Compound; Symmetry; System; Theory; Result; experimental value
ilmenite-type cobalt metatitanate; -; (0001) facet, 9.2 Å thick; DFT-PBEsol; theoretical VBM–CBM gap 0.00 eV; bulk CoTiO3 (R-3): band gap 2.36 eV (powder, UV-vis absorption)
Sc3Al2N5; I4/mmm; (110) surface, 6.5 Å film; DFT-PBEsol; conduction band minimum below the vacuum level 2.71 eV; -